{"compound": "In₂Te₂S₃", "space_group": "C2/m, #12", "method": "optB86b-vdW", "theoretical direct band gap [eV]": 0.799}
{"compound": "Mg2As2O7", "space_group": "C2/m", "system": "on the lattice of Mg2Ta2O7", "method": "DD-r2SCANH", "theoretical direct band gap [eV]": 6.043, "median optical transition energy [eV]": 13.38}
{"compound": "CdPb₄SSe₄", "space_group": "I4/m, #87", "method": "DFT-r2SCAN", "theoretical direct band gap [eV]": 1.244}
{"compound": "InAlO₃", "space_group": "R3c, #161", "system": "biaxially strained by -1.5% in the (0001) plane", "method": "DFT-HSE06", "theoretical direct band gap [eV]": 4.284, "orientationally averaged effective hole mass (harmonic average) [mₑ]": 2.197}
{"compound": "Ca₃MgZn₂N₂As₂", "space_group": "Pm, #6", "method": "DFT-PBEsol", "theoretical direct band gap [eV]": 0.483}
{"compound": "CaInNO", "space_group": "Pca2₁, #29", "method": "DFT-PBEsol", "theoretical direct band gap [eV]": 1.083}
{"compound": "KYHfTiO₆", "space_group": "F4̄3m, #216", "system": "under 4 GPa pressure", "method": "QSGW", "theoretical direct band gap [eV]": 4.929}
{"compound": "TlInF₆", "space_group": "R3̄, #148", "system": "cell parameters taken from TlGaF₆", "method": "RS-DDH", "theoretical direct band gap [eV]": 6.525}
{"compound": "chalcopyrite AgInS₂", "space_group": "I4̄2d, #122", "method": "DFT-HSE06", "theoretical direct band gap [eV]": 1.495, "experiment": "band gap 1.9 eV (chalcopyrite)"}
{"compound": "InAl3SbAs3", "space_group": "P1", "method": "DFT (LDA)", "theoretical direct band gap [eV]": 0.647}
{"compound": "Pb3MgSe4", "space_group": "R-3m", "system": "+1.5% uniaxial strain along [1-100], other dimensions held", "method": "DFT-PBEsol", "theoretical direct band gap [eV]": 0.325}
{"compound": "PbO2", "space_group": "I41/amd", "method": "HSEsol", "theoretical direct band gap [eV]": 1.671}
{"compound": "MgCd₂Zn₃Te₆", "space_group": "Cm, #8", "system": "biaxially strained by -2.25% in the (010) plane", "method": "mBJ", "theoretical direct band gap [eV]": 2.045}
{"compound": "SrLu₂HfO₆", "space_group": "R3̄, #148", "system": "under biaxial strain of +2% in the (0001) plane, other dimensions fixed", "method": "DFT-PBEsol", "theoretical direct band gap [eV]": 3.737}
{"compound": "InTe", "system": "2D slab, cell parameters taken from InSe", "method": "HSE06@PBE", "theoretical direct band gap [eV]": 2.527}
{"compound": "ordered In₀.₁Ga₀.₁Al₀.₈As₀.₄P₀.₆", "space_group": "Pm, #6", "system": "biaxially strained by -1.5% in the (001) plane", "method": "evGW@r2SCAN", "theoretical direct band gap [eV]": 1.959}
{"compound": "Sr₃Bi₂O₈", "space_group": "R3̄m, #166", "system": "cell parameters taken from Sr₃V₂O₈", "method": "evGW0@PBEsol", "theoretical direct band gap [eV]": 3.315}
{"compound": "ordered CdSe₀.₁₂₅S₀.₃₇₅Te₀.₅", "space_group": "Pm, #6", "system": "under 4 GPa pressure", "method": "DFT-HSE06", "theoretical direct band gap [eV]": 0.939}
{"compound": "SrHOF", "space_group": "P63mc", "method": "mBJ", "theoretical direct band gap [eV]": 8.140}
{"compound": "wurtzite GaSb", "space_group": "P63mc", "system": "on the lattice of AlSb", "method": "DFT-HSE06", "theoretical direct band gap [eV]": 0.370, "experiment": "GaSb (P63mc): band gap 0.84 eV (nanostructure, monochromated valence EELS onset)"}
{"compound": "RbYIn₂Cl₆", "space_group": "R3, #146", "method": "DFT-r2SCAN", "remark": "doubtful: it relaxed to a cell whose proportions differ from the given one's by over 8%", "theoretical direct band gap [eV]": 4.121}
{"compound": "Ba₂ZnAsBi", "space_group": "P2₁/m, #11", "system": "biaxially strained by -3% in the (010) plane", "method": "DFT-HSE06", "theoretical direct band gap [eV]": 0.739, "E_strain [meV per atom]": 11.52, "average in-plane stress (tensile positive) [GPa]": -1.710}
{"compound": "Ca₂CdO₃", "space_group": "Immm, #71", "system": "cell parameters taken from Ca₂MgO₃", "method": "DFT (LDA)", "theoretical direct band gap [eV]": 3.146}
{"compound": "ordered Hg₀.₆Zn₀.₄S", "space_group": "I4̄m2, #119", "method": "MS-PBEl", "theoretical direct band gap [eV]": 0.496}
{"compound": "BaWO4", "space_group": "I41/amd", "method": "DFT-HSE06", "theoretical direct band gap [eV]": 6.130, "G_Hill [GPa]": 15.71, "Hill-averaged Young's modulus [GPa]": 42.98, "single-crystal elastic constant C11 [GPa]": 97.91, "single-crystal elastic constant C12 [GPa]": 16.73, "single-crystal elastic constant C13 [GPa]": 34.65}
{"compound": "IrTeBr", "space_group": "R3m, #160", "method": "RS-DDH+SOC", "theoretical direct band gap [eV]": 1.693}
{"compound": "MgLaYO₄", "space_group": "Aem2, #39", "method": "DFT-PBEsol", "theoretical direct band gap [eV]": 3.892}
{"compound": "In3Ga3PAs5", "space_group": "R3", "system": "+1% uniaxial strain along [0001], other dimensions held", "method": "r2SCAN0", "theoretical direct band gap [eV]": 1.348}
{"compound": "SrBi₂O₆", "space_group": "P3̄1m, #162", "system": "under 7.5 GPa pressure", "method": "DFT-PBEsol", "theoretical direct band gap [eV]": 1.648}
{"compound": "Na₂Li₂CaBi₂", "space_group": "R3̄m, #166", "method": "vdW-DF-C09", "theoretical direct band gap [eV]": 0.506}
{"compound": "CH₄N₂S", "space_group": "P4̄2₁m, #113", "method": "r2SCAN+D3(BJ)", "theoretical direct band gap [eV]": 4.282}
{"compound": "stannite Cu2ZnGeSe4", "space_group": "I-42m", "system": "+0.75% biaxial strain in the (110) plane", "method": "PBE0-1/3", "theoretical direct band gap [eV]": 2.163, "E_strain [meV per atom]": 0.954, "average in-plane stress (tensile positive) [GPa]": 0.923, "experiment": "unstrained Cu2ZnGeSe4 (I-4): band gap 1.38 eV (powder, diffuse reflectance)"}